First-principles data

Ba-Sr-Ga-Al compound BaSrGa$_2$Al$_2$ in P4mm
functional: DFT-HSE06
remark: doubtful
density of electronic states g(E) within roughly 0.2 eV on either side of the Fermi level: 0.136 states/eV per atom

SnMgPAs in R3m
functional: DFT-PBEsol
formation energy: -0.2 eV per atom

Sn$_2$PtSe$_6$ (tin platinum selenide) in P$\bar{3}$1m
functional: rVV10
direction-averaged hole mass m$_h$ (harmonic mean): 0.125 m₀
modulus of rigidity (Hill average): 17.40 GPa
VRH-averaged elastic modulus E: 44.80 GPa
second-order elastic constant C$_{11}$: 106.8 GPa
second-order elastic constant C$_{12}$: 28.41 GPa

Ta-Cu compound TaCu$_2$ in I4/mmm
functional: rSCAN
remark: doubtful: it includes the strain energy of another functional's geometry
formation energy: 0.1 eV per atom

Fe-Pt compound FePt in Pmma
functional: DFT-PBEsol
magnetization M: 0.0 μB per atom
measured: FePt (L1_0, P4/mmm): saturation moment per atom = 1.7 μB (approximate value, magnetometry)

Pd-Ag-Cu compound Pd$_5$Ag$_2$Cu in I4/mmm
functional: DFT-PBEsol
second-order elastic constant C$_{44}$: 81.79 GPa
Poisson's ratio ν$_H$ in the Hill approximation: 0.352
longitudinal sound speed in the polycrystalline material: 4.688 km/s
speed of sound (shear waves, polycrystal): 2.237 km/s
elastic Debye temperature θ$_D$: 306.0 K

CaFeOTe in P21/m, on the lattice of CaFeOSe
functional: DFT-HSE06
maximum phonon frequency at Γ (simulation cell): 549.4 1/cm

Ba4SbTe2Cl in I4/mmm
functional: SevenNet-l3i5 (machine-learned potential)
remark: without LO-TO splitting
highest optical phonon frequency at Γ: 107 1/cm

Al$_3$InN$_2$As$_2$ in P3m1
functional: DFT-r2SCAN
lowest optical-branch frequency at the BZ center (negative for an imaginary mode): 58.76 1/cm

ordered BeS$_{0.5}$Se$_{0.5}$ in P$\bar{4}$m2, +1.6% uniaxial strain along [110]
functional: DFT-HSE06
computed energy band gap: 3.4 eV

Ag-Cu-In compound AgCuIn in I4mm
functional: RPA@r2SCAN
remark: doubtful: it includes the strain energy of another functional's geometry
formation energy: 0.0 eV per atom

LaMg in Imma
functional: optB88-vdW
average volume per atom: 32 A^3/atom
measured: LaMg (Pm-3m): volume = 31.05 Å³/atom (diffraction)

ZrSnO$_4$ (zirconium tin oxide) in P2$_1$/c
functional: DFT-r2SCAN
remark: without LO-TO splitting
highest optical phonon frequency at Γ: 764 1/cm

LuTaO$_4$ (lutetium tantalum oxide) in I4$_1$/a
functional: RS-DDH+SOC
computed smallest valence-to-conduction band gap at the same k-point: 6.736 eV

BaSrCd4Ag2Zn2 in Amm2
functional: MACE-MPA-0 (machine-learned potential)
average volume per atom: 26 A^3/atom

AgInS$_2$ (silver indium sulfide) in P$\bar{4}$m2
functional: DFT-r2SCAN
remark: without LO-TO splitting
highest optical phonon frequency at Γ: 292 1/cm

BaRu$_2$Sb$_2$ (barium ruthenium antimonide) in I4/mmm
functional: DFT-HSE06
density of electronic states g(E) within roughly 0.2 eV on either side of the Fermi level: 0.229 states/eV per atom

BaMg2SeS2 in Immm
functional: PET-OMat-S+D3(BJ) (machine-learned potential)
average volume per atom: 24 A^3/atom

Zn$_2$Cd$_2$SeTe$_3$ in R3m
functional: DFT-PBEsol
formation energy: -0.4 eV per atom

Ba$_2$TcH$_7$ (barium technetium hydride) in Cm, +6.75% shear strain between [001] and [010]
functional: B1WC
computed smallest valence-to-conduction band gap at the same k-point: 2.890 eV
strain-induced change in total energy: 1.711 meV atom⁻¹
stress in shear: 0.571 GPa

Y$_3$SbSe$_2$ in Immm
functional: r2SCAN+D3(BJ)
average volume per atom: 26 A^3/atom

WMoN (tungsten molybdenum nitride) in Imma
functional: SevenNet-l3i5 (machine-learned potential)
average volume per atom: 12 A^3/atom

Cd$_3$MgSSe$_3$ in R3m, +2% biaxial strain in the (0001) plane
functional: DFT-HSE06
remark: without LO-TO splitting
highest optical phonon frequency at Γ: 300 1/cm

SrSiO$_3$ in Pm$\bar{3}$m
functional: RS-DDH
computed energy band gap: 5.4 eV